| formula | space group | case | functional | mean atomic volume [A^3/atom] | expt. |
|---|---|---|---|---|---|
| orthorhombic barium titanate | - | +3% uniaxial strain along [010] | DFT (PBE) | 13.8 | unstrained BaTiO3 (Amm2): volume 12.87 Å³/atom (diffraction) |
| Ag | Fm-3m | - | DFT-LDA | 16.0 | volume 16.87 Å³/atom (diffraction) |